Q: What does PBEsol+SOC give for U3O8 (Cmmm) (+2.25% biaxial strain in the (010) plane) (remark: doubtful)?
A: The theoretical bandgap is 0.00 eV.
In experiments on U3O8 (Amm2), the band gap is 1.89 eV (film, UV-vis spectroscopy).

Task: estimate the HSE result for kesterite Cu2ZnGeS4 (-3% uniaxial strain along [110], other dimensions held).
Answer: theoretical bandgap 2.06 eV
In the lab, unstrained Cu2ZnGeS4 (I-4) shows a band gap of 2.11 eV (10 K, optical transmission).

Q: What does HSE06+D3(BJ) give for C12H9NOS2 (P21/c) (at 1 GPa)?
A: The theoretical bandgap is 3.42 eV.

Q: What does LDA give for AuSi6F5 (Cmcm) (remark: doubtful: it relaxed to a cell whose proportions differ from the given one's by over 8%)?
A: The theoretical bandgap is 0.00 eV.

Q: What does r²SCAN give for Ru7RhNi2 (P3m1)?
A: The theoretical bandgap is 0.00 eV.

Task: estimate the r²SCAN result for HfPt6Ge6 (P6/mmm) (on the lattice of HfCo6Ge6).
Answer: theoretical bandgap 0.00 eV

Task: estimate the HISS result for LaTlS2 (R-3m).
Answer: theoretical bandgap 2.92 eV

Q: What does HSE give for Rh4NiCu5 (P3m1) (+1% biaxial strain in the (0001) plane, other dimensions held)?
A: The theoretical bandgap is 0.00 eV.

Q: What does HSE give for Au2SnSb (P-6m2)?
A: The theoretical bandgap is 0.00 eV.

Task: estimate the GGA-PBEsol result for InGa3BAs5 (R3m).
Answer: theoretical bandgap 0.00 eV

Task: estimate the SCAN result for WMo2CrC4 (Cm).
Answer: theoretical bandgap 0.00 eV

Q: What does LDA+U give for Zn2Hg2SSe3 (P3m1)?
A: The theoretical bandgap is 0.00 eV.

Q: What does B1WC give for AgGaSeSO8 (C2/m) (C2/m order with 100% unlike pairs)?
A: The theoretical bandgap is 3.34 eV.

Task: estimate the M06-SX result for Ba3PbSn2O9 (P-3m1).
Answer: theoretical bandgap 2.05 eV

Task: estimate the HISS result for Ti3GaN2 (P63/mmc) (at 2.5 GPa).
Answer: theoretical bandgap 0.00 eV

Q: What does HSE give for AlB2-type NbB2 (P6/mmm) (+3% shear strain between [11-20] and [0001])?
A: The theoretical bandgap is 0.00 eV.
Experimentally, unstrained NbB2 (P6/mmm) has a band gap of 0 eV (a metal, no gap).